Q: What does DD-r2SCANH with spin-orbit coupling give for Si2Se (space group Imma)?
A: The calculated energy band gap is 0.9 eV.

Q: What does r2SCAN+rVV10 give for orthorhombic ZnGaAsS (space group Pmn21, No. 31)?
A: The calculated energy band gap is 1.5 eV.

Task: estimate the HSE06 result for orthorhombic BaCaNi3Ge2 (space group Pmma, No. 51).
Answer: calculated energy band gap 0.0 eV

Q: What does r2SCAN+U+rVV10 give for triclinic Y2CuGe4O12 (space group P-1, No. 2)?
A: The calculated energy band gap is 2.7 eV.

Q: What does HSE06 give for tetragonal Ba3Y2O5F2 (space group I4/mmm, No. 139)?
A: The calculated energy band gap is 5.2 eV.

Q: What does TASK give for Ag2Ga2Te3Se (space group C2)?
A: The calculated energy band gap is 1.3 eV.

Task: estimate the r2SCAN+rVV10 result for Na3Ag3Bi2 (space group R-3m).
Answer: calculated energy band gap 0.4 eV

Q: What does GW (G₀W₀@r2SCAN) give for monoclinic Ag2HgSiSeS3 (space group Cm, No. 8)?
A: The calculated energy band gap is 1.4 eV.

Q: What does HSE06 with spin-orbit coupling give for Cu3AsO4 (space group I-42m)?
A: The calculated energy band gap is 0.4 eV.

Task: estimate the HSE06 result for wolframite indium tantalate (space group P2/c, No. 13).
Answer: calculated energy band gap 5.3 eV

Task: estimate the HSE06 result for LiPtH3 (space group Cmcm).
Answer: calculated energy band gap 0.0 eV

Q: What does HSE06 give for orthorhombic Nd2Zr3O8Cl2 (space group Pbcn, No. 60) (remark: 4f levels left out)?
A: The calculated energy band gap is 5.8 eV.

Measurements on VO2 (P-1) find a band gap of 0.6 eV (infrared micro-reflectance and micro-ellipsometry).
Q: What does HSE06 give for triclinic VO2 (vanadium dioxide) (space group P-1, No. 2)?
A: The calculated energy band gap is 1.8 eV.

Task: estimate the HSE06 result for dittmarite-type KMgPO4·H2O.
Answer: calculated energy band gap 7.1 eV

Q: What does r2SCANh give for orthorhombic RbCu2S3 (space group Cmcm, No. 63)?
A: The calculated energy band gap is 0.0 eV.

Q: What does r²SCAN give for tetragonal Mn3Al5 (space group I4/mmm, No. 139)?
A: The calculated energy band gap is 0.0 eV.